Simulation summary

- SrLa2Hg3 (P4/mmm), +3% shear strain between [100] and [001]: DFT-r2SCAN DOS near E_F (about ±0.2 eV) 0.918 states/eV per atom, strain energy 1.832 meV/atom, τ_shear 0.673 GPa
- Hf2NbC3 (C2/m): PBEsol+DMFT largest local d moment surviving at long times in the paramagnet 0.074 μ_B, maximum equal-time d-shell moment 1.648 μ_B, quasiparticle mass renormalization 1.034
- Au1 H2 K1 (R3̄m): DFT-PBEsol (remark: without LO-TO splitting) highest optical phonon frequency at Γ 2077 cm⁻¹
- Al2 Bi3 Ga1 (Pmn2₁), in the unit cell of GaAl₂Sb₃: DFT-HSE06 calculated direct gap E_g,dir 0.369 eV
- Cu2 Ta1 Ti1 (P2/m): DFT-PBEsol (remark: without LO-TO splitting) highest optical phonon frequency at Γ 229 cm⁻¹
- cubic cesium silver bismuth chloride, ε_biax = -1.6% in the (001) plane: DFT-r2SCAN mean atomic volume 31.0 Å³/atom [observed: unstrained Cs2AgBiCl6 (Fm-3m): volume 31.43 Å³/atom (293 K, diffraction)]
- AgSO₄ (silver(II) sulfate) (P1̄): PET-OMAD-S (machine-learned potential) mean atomic volume 14.0 Å³/atom
- TiHf (Pmma): DFT-r2SCAN (remark: doubtful: it relaxed to a cell whose proportions differ from the given one's by over 8%) mean atomic volume 19.8 Å³/atom
- Mg3 Y1 (Pm3̄m): DFT-PBEsol lowest Γ-point phonon frequency excluding acoustic modes (imaginary reported as negative) 160.3 cm⁻¹
- YInAl2N4 (I-4), +4.5% biaxial strain in the (001) plane: DFT-r2SCAN out-of-plane strain normal to (001) -8.777 %
- ZrSiCSn (P3m1): DFT-HSE06 formation enthalpy 0.49 eV atom⁻¹
- Ti3InB4 (Pmmm): MACE-MPA-0 (machine-learned potential) formation enthalpy -0.78 eV atom⁻¹
- FrLi3S2 (P-3m1): DFT-PBEsol lowest Γ-point phonon frequency excluding acoustic modes (imaginary reported as negative) -68.75 cm⁻¹, relative permittivity ε_r (electronic contribution, averaged over directions) 3.079, direction-averaged n(0) 1.755, extraordinary minus ordinary refractive index -0.065
- Ga1 Nb1 Ni2 (P4/mmm): OFR2 DOS near E_F (about ±0.2 eV) 0.671 states/eV per atom, mean carrier speed at the Fermi energy 4.573 10⁵ m/s
- ZrSnPt3Se10 (P3m1), at 6 GPa: r2SCAN+D3(BJ) DOS near E_F (about ±0.4 eV) 0.152 states/eV per atom
- AlN (F-43m), -1% uniaxial strain along [110]: optB88-vdW strain energy 1.087 meV/atom, applied uniaxial stress (σ > 0 for tension) -3.321 GPa